## orthorhombic PbHfO₃ (space group Ima2)
PBEsol+U results
mean atomic volume: 15.0 A^3/atom
observed: PbHfO3 (Pbam): volume 14.12 Å³/atom (diffraction)

## CaC2-type SrC₂, -4.5% isotropic strain within the (001) plane
MACE-MPA-0+D3(BJ) (machine-learned potential) results
mean atomic volume: 16.9 A^3/atom
observed: unstrained SrC2 (I4/mmm): volume 19.09 Å³/atom (diffraction)